| Formula | Symmetry | System | Theory | Remark | Result | expt. |
|---|---|---|---|---|---|---|
| Bi$_3$SbTe$_6$ | - | neutral Te vacancy (site 1 of 6) in a sheet, 20-atom cell | LDA | doubtful | ionization potential 5.0 eV | - |
| Cu$_3$InO$_2$ | No. 166 | neutral O vacancy, 24-atom cell | PBEsol | doubtful: the average over energy may be far from the value at the Fermi level itself, and can even change the other way | density of states within about 0.4 eV of the Fermi level 0.121 states/eV per atom | - |
| LaSiGeTaO8 | I-4m2 | - | PBE | - | energy of formation -2.5 eV per atom | - |
| Pb$_4$S$_2$SeTe | No. 10 | - | PBE | - | lattice constant a 7.601 Å; lattice constant b 4.386 Å; lattice constant c 7.602 Å | - |
| CdCN2 | C2/m | - | mBJ | doubtful | hole mass (harmonic mean over directions) 0.815 m_e | - |
| Al$_2$SbAs | No. 115 | - | MACE-MPA-0 (machine-learned potential) | - | volume 26 Å³ per atom | - |
| MgGeP2 | I-42d | (110) surface, 8.2 Å film | rev-vdW-DF2 | - | electron affinity 4.5 eV | - |
| orthorhombic CoTe2 | Pnnm | (001) surface, 9.8 Å film | PBEsol | - | net moment 0.0 μB per atom | - |
| SnSi$_2$C$_3$ | No. 156 | - | PBE0@PBE | - | calculated widest gap near the Fermi level 2.192 eV; calculated gap between filled and empty levels 2.192 eV | - |
| IrPt3Ge2Si2 | Pm | As substituting for Ge (next to 2 Ge, 1 Ir and 5 Pt), 25% As | PBE | - | density of states within about 0.4 eV of the Fermi level 0.305 states/eV per atom | - |
| Al$_2$SeS | No. 31 | (100) slab, 3.7 Å film | PBE | - | ionization potential 5.6 eV | - |
| MoW$_2$Ge$_2$Si$_4$ | No. 44 | - | r²SCAN | doubtful: it includes the strain energy of another functional's geometry | energy of formation -0.2 eV per atom | - |
| CoVZr$_2$H$_6$ | No. 38 | - | r²SCAN | - | net moment 0.2 μB per atom | - |
| In3P2As | P3m1 | (11-20) surface, 8.3 Å film | HSE06 | - | electron affinity 3.6 eV | - |
| Al$_2$In$_2$N$_3$P | No. 8 | neutral Al-on-P antisite, 32-atom cell, from the pure elements | PBEsol | - | defect formation energy 3.9 eV | - |
| TaPO5 | C2/c | - | MACE-MPA-0 (machine-learned potential) | - | volume 13 Å³ per atom | TaPO5 (P21/c): volume = 14.08 Å³/atom (diffraction) |
| CdMgTe$_2$ | No. 160 | (11$\bar{2}$0) slab, 13.9 Å film | PET-OMAD-S (machine-learned potential) | - | surface energy 0.3 J/m² | - |
| GeCrTe3 | - | V substituting for Cr in a sheet, 16.7% V | PBE | - | electron affinity 5.0 eV | - |
| 2H-WS2 | P63/mmc | Br substituting for S, under +2.4% of biaxial strain in the (0001) plane, 1 in 16 | r²SCAN+rVV10 | doubtful: it includes the strain energy of another functional's geometry | substitution energy 1.9 eV | - |
| Ga2TeSe | R3m | P substituting for Se, under -1.2% of biaxial strain in the (0001) plane (on the ordered crystal's own axes), 1 in 7 | PET-OMat-S+D3(BJ) (machine-learned potential) | - | substitution energy 1.0 eV | - |
| PtZr$_3$S$_4$Te$_4$ | No. 6 | neutral Zr vacancy (site 2 of 3), 24-atom cell | r²SCAN+rVV10 | - | density of states within about 0.4 eV of the Fermi level 0.260 states/eV per atom | - |
| AlIn$_4$P$_3$As$_2$ | No. 160 | (11$\bar{2}$0) slab, 6.2 Å film | PBE | - | ionization potential 5.1 eV | - |
| alpha-LiFeO2-type lithium indate | - | (001) slab, 9.3 Å film | r²SCAN | - | calculated smallest direct gap 2.233 eV | - |
| TaSiC$_2$ | No. 156 | neutral Si-on-C antisite (site 5 of 6), 36-atom cell, from the pure elements | PBEsol | - | defect formation energy 2.0 eV | - |
| Ge$_2$SSe | No. 11 | sheet, 3 layers | rev-vdW-DF2 | - | mean distance to the nearest neighbour 2.485 Å; height between the outermost atoms 13.39 Å; mean spacing of the layers 5.379 Å | - |
| Ge$_2$N$_2$O | No. 36 | (010) slab, 8.8 Å film | HSE06@PBE | - | ionization potential 7.5 eV | - |
| Ti2CuAl | Pmmm | (110) surface, 9.2 Å film | r²SCAN | - | calculated band gap 0.0 eV | - |
| Zr$_3$HfO$_8$ | No. 115 | Y substitutional on Zr (site 1 of 2), 8.33% Y | PBE | - | lattice constant a 3.632 Å; lattice constant c 10.54 Å; mean distance from the doped site to its 4 nearest neighbours 2.256 Å; change in volume per atom 0.987 % | - |
| VGeSn | No. 43 | (010) slab, 11.2 Å film | PBEsol | - | mean distance to the nearest neighbour 2.599 Å; distance between the film's outermost nuclei 9.731 Å; shortest distance between two atoms 2.492 Å | - |
| GeSiO4 | I-4 | Sb substituting for Si, 1 in 5 | PET-OMat-S (machine-learned potential) | - | substitution energy 5.9 eV | - |
| In$_2$PSb | No. 156 | Ge substitutional on Sb, 1 in 9 | PBE | - | lattice constant a 4.401 Å; lattice constant c 7.342 Å; mean distance from the doped site to its 4 nearest neighbours 2.637 Å; change in volume per atom -1.348 % | - |
| Na3LiH4 | Pm-3m | - | r²SCAN+D4 | doubtful: the cell and its end members may not have kept one structure | energy of mixing from LiH and NaH in the Fm-3m structure 41.28 meV/atom | - |